formula & symmetry & case & method & remark & result & lab value \\
\hline
Ag2 La1 Pd1 & R3m, #160 & - & HSE06 & - & mean atomic volume 23 Å³ per atom & - \\
Cd2 Mg3 S6 Zn1 & P1, #1 & - & HSE06 & - & bulk modulus K 61 GPa & - \\
Cd4 Hg1 Se5 & I$\bar{4}$m2, #119 & - & rMGGAC & - & calculated electronic band gap 1.4 eV & - \\
K2RbYI6 & R3 & - & r²SCAN0 & - & calculated E$_g$^dir 5.716 eV & - \\
TiTaMg2 & P4/mmm & - & HSE06 & - & magnetic moment per atom 0.4 Bohr magnetons per atom & - \\
Cu2HgZrSe2Te2 & Fmm2 & +2% biaxial strain in the (100) plane & r2SCAN & without LO-TO splitting & ω$_{max}$(Γ) 246 cm^-1 & - \\
BaHgAsH & P4/nmm & - & LDA & - & density of states within about 0.2 eV of the Fermi energy 0.139 states/eV per atom & - \\
Ni1 Pd2 Sc3 & P4/mmm, #123 & uniaxially strained by -2% along [110] & r2SCAN & - & mean atomic volume 17 Å³ per atom & - \\
open-framework Si (Si24) & - & uniaxially strained by -0.8% along [010] & BEEF-vdW & - & mean atomic volume 22 Å³ per atom & unstrained Si (Fd-3m): volume 20.02 Å³/atom (diffraction) \\
Cu3 P1 Se4 & P$\bar{4}$3m, #215 & - & r2SCAN & - & density of states within about 0.2 eV of the Fermi energy 0.323 states/eV per atom & - \\
As1 In4 P2 Sb1 & P3m1, #156 & external pressure of 4 GPa & GFN1-xTB (tight binding) & without LO-TO splitting & ω$_{max}$(Γ) 370 cm^-1 & - \\
As2 Ca1 Cu2 Sr1 & P$\bar{3}$m1, #164 & - & PBEsol+SOC & - & density of states within about 0.2 eV of the Fermi energy 0.127 states/eV per atom & - \\